First-principles data

## SnBaS₂, (010)-cut slab, ~12 Å thick, outermost Ba replaced by Pb
HSE06@PBE results
theoretical E_gap: 2.41 eV

## NiAgAl2 in C2/m, (010) surface, 7.1 Å film
vdW-DF results
theoretical E_gap: 0.00 eV

## BiSeI in Pnma, (010) surface, 8.4 Å film
hybrid DFT (HSE06) results
theoretical E_gap: 2.64 eV
experimental value: bulk BiSeI (Pnma): band gap 1.3 eV (experimental value quoted from Springer Materials)

## MgZr2TiBi2 in Immm, (100) surface, 4.2 Å film
DFT (LDA) results
theoretical E_gap: 0.00 eV

## In₃PSb₂ in P3m1, (11-20) surface plane, 4.5 Å thick film
DFT-PBE results
theoretical E_gap: 1.39 eV

## tetragonal TiSrO₃ in I4/mcm
DFT (LDA) results
theoretical E_gap: 1.89 eV
experimental value: band gap 3.22 eV (perovskite, single crystal, 8 K, photoluminescence)

## V₂Ti₄ZrHfSi₈ in Cmmm
AM05 results
theoretical E_gap: 0.00 eV

## SnTa₂GeO₈ in I-4
DFT-PBE results
theoretical E_gap: 0.57 eV